Task: estimate the PBEsol result for WLi₂O₄ (Fd-3m).
Answer: mean atomic volume 11 Å^3/atom
In the lab, WLi2O4 (C2/c) shows a volume of 10.36 Å³/atom (diffraction).

Q: What does r2SCAN give for Hf₂C (P4₂/mnm)?
A: The mean atomic volume is 16 Å^3/atom.